DFT results

tetragonal ordered ZnS0.5Se0.25Te0.25 (P4mm) by PET-MAD-S 1.6 (machine-learned potential) (remark: without LO-TO splitting) -> top optical phonon 339 cm-1
monoclinic Sr2Nb2O7 (C2/m) by PBEsol (remark: without LO-TO splitting) -> top optical phonon 852 cm-1; vs experiment: Sr2Nb2O7 (Cmc21): highest zone-centre phonon 864.9 cm⁻¹ (300 K, Raman scattering)
rhombohedral ordered Hg0.2Zn0.8S0.2Se0.8 (R3m) by r2SCAN (remark: without LO-TO splitting) -> top optical phonon 317 cm-1
monoclinic Ag2ZnSiSSe3 (Cm), biaxially strained by -2.4% in the (100) plane by PET-OMAD-S (machine-learned potential) (remark: without LO-TO splitting) -> top optical phonon 475 cm-1
Rh5Zn (P4/mmm) by r2SCAN (remark: without LO-TO splitting) -> top optical phonon 238 cm-1
tetragonal PtNiAgAl3 (P4mm), in the PtNiCuAl3 lattice by HSE06 (remark: without LO-TO splitting) -> top optical phonon 433 cm-1
hexagonal CdTi5 (P-6m2), under 10 GPa pressure by MACE-MPA-0 (machine-learned potential) (remark: without LO-TO splitting) -> top optical phonon 230 cm-1
tetragonal Fe2Pd3Cu (P4/mmm), in the Fe2Pd3Au lattice by r2SCAN (remark: without LO-TO splitting) -> top optical phonon 210 cm-1
triclinic ordered NbOI0.5Br1.5 (P1), +3% strain along the [010] axis, no transverse cell relaxation by CHGNet 0.3.0+D3(BJ) (machine-learned potential) (remark: without LO-TO splitting) -> top optical phonon 394 cm-1
monoclinic ordered ZnGa0.5Al0.5 (C2/m) by PBEsol (remark: without LO-TO splitting) -> top optical phonon 268 cm-1
tetragonal WO3 (P-421m), +1.5% biaxial strain parallel to (001), zero out-of-plane strain by HSE06 (remark: without LO-TO splitting) -> top optical phonon 1050 cm-1
monoclinic BiSbSTeSe (Cm), biaxially strained by -1% in the (100) plane by PET-OMat-S+D3(BJ) (machine-learned potential) (remark: without LO-TO splitting) -> top optical phonon 240 cm-1